DFT results

When In2AsP (Cm) is calculated with AM05, the volume is 27 Å³/atom.
We ran SevenNet-0+D3(BJ) (machine-learned potential) on Ba₄BiP₃O₁₀ (P1, no. 1) (remark: without LO-TO splitting) and found that its highest zone-center phonon is 841 cm-1.
We ran LAK on CaV2O6 (C2/m) (+0.5% uniaxial strain along [001]) and found that its computed smallest direct gap is 3.392 eV.
We ran HSE06 on CdSn₂O₅ (Cmcm, no. 63) (using the ZnSn₂O₅ cell parameters) and found that its computed band gap is 2.5 eV.
We ran r2SCAN on PtNi₂Si (I4/mcm, no. 140) and found that its formation energy is -0.5 eV/atom.
We ran r2SCAN on anticotunnite lithium oxide ([100] axis strained uniaxially by +0.8%) (remark: doubtful: the cell may not be fully relaxed) and found that its volume is 8 Å³/atom. Experiment gives unstrained Li2O (Fm-3m) a volume of 8.23 Å³/atom (diffraction).
When Ta₄Mo (R3̄m, no. 166) is calculated with optB86b-vdW, the computed band gap is 0.0 eV.
When ordered Mg₀.₅Zn₀.₅Te (P4̄m2, no. 115) is calculated with r2SCAN, the formation energy is -0.8 eV/atom.
When ZrGaSi₂ (I4/mmm, no. 139) is calculated with r2SCAN, the density is 5.590 g/cm³, the mean distance to the nearest neighbour is 2.753 Å, the lattice constant a is 3.893 Å, the lattice constant c is 8.512 Å and the mean distance from the Si site to its 12 nearest neighbours is 2.840 Å.
When AgMgSn (I4mm) (on the lattice of AgInSn) is calculated with HSE06, the density of states within about 0.2 eV of the Fermi level is 0.378 states/eV per atom.
When CuHgGaTe₃ (Cm, no. 8) is calculated with r2SCAN, the density is 6.645 g/cm³, the mean distance to the nearest neighbour is 2.618 Å, the lattice constant a is 14.53 Å, the lattice constant b is 4.374 Å, the lattice constant c is 6.239 Å and the β of the conventional cell is 115.4 °.
We ran HSE06 on In₂ZrF₆ (C2/m, no. 12) ([100] axis strained uniaxially by +2%) and found that its computed band gap is 3.5 eV.
When Sr₃Al₂Se₆ (I4/mmm, no. 139) is calculated with WC (remark: doubtful: it includes the strain energy of another functional's geometry), the formation energy is -1.4 eV/atom.
We ran SevenNet-l3i5 (machine-learned potential) on VNb₂Rh₃ (P4/mmm, no. 123) and found that its shear modulus (Hill average) is 54.18 GPa, its Young's modulus (Hill average) is 150.7 GPa, its elastic constant C11 is 318.9 GPa, its elastic constant C12 is 159.8 GPa, its elastic constant C13 is 205.2 GPa and its elastic constant C33 is 285.2 GPa.
We ran BEEF-vdW on NbZn₂Ga (P4/mmm, no. 123) ([100] axis strained uniaxially by -1.5%) and found that its density of states within about 0.2 eV of the Fermi level is 0.227 states/eV per atom, its mean Fermi velocity is 7.053 10⁵ m/s, its energy relative to the unstrained cell is 2.148 meV/atom and its uniaxial stress, positive in tension is -2.628 GPa.
We ran PBEsol on HfTi₂Pt₄Sb₄ (I4̄2m, no. 121) and found that its shear modulus (Hill average) is 48.64 GPa, its Young's modulus (Hill average) is 130.0 GPa, its elastic constant C11 is 183.9 GPa, its elastic constant C12 is 110.1 GPa and its elastic constant C13 is 107.7 GPa.
When InGaAl₂P₄ (Amm2, no. 38) (under biaxial strain of -0.5% in the (001) plane) is calculated with GFN1-xTB (tight binding), the energy relative to the unstrained cell is 0.343 meV/atom and the mean in-plane stress, positive in tension is -0.487 GPa.
When alpha-vanadium pentoxide (Pmmn, no. 59) is calculated with HSE06 (remark: doubtful: it relaxed to a cell whose proportions differ from the given one's by over 8%; without LO-TO splitting), the highest zone-center phonon is 1138 cm-1. Experimentally, it has a highest zone-centre phonon of 992 cm⁻¹ (Raman spectroscopy).
We ran PBEsol on BaMg₂PAs (P3m1, no. 156) (remark: without LO-TO splitting) and found that its highest zone-center phonon is 293 cm-1.
When CrB-type niobium monoboride (Cmcm, no. 63) (under biaxial strain of +3% in the (010) plane) is calculated with optB86b-vdW, the volume is 12 Å³/atom. As measured, unstrained NbB (Cmcm) has a volume of 11.39 Å³/atom (diffraction).
When CV₂ (P3̄m1, no. 164) ([112̄0] axis strained uniaxially by -1.2%) is calculated with rVV10 (remark: doubtful), the mean Fermi velocity is 2.067 10⁵ m/s.
When LaAuGa₃ (I4mm, no. 107) (using the LaNiGa₃ cell parameters) is calculated with PBEsol, the resistivity at 300 K is 16 μΩ cm.
We ran r2SCAN on Sr2ScO3Cl (P4/nmm) (-1.5% uniaxial strain along [110]) and found that its mean transverse strain is 0.383 %.
We ran PBEsol on TaRh (Pmma) and found that its volume is 15 Å³/atom.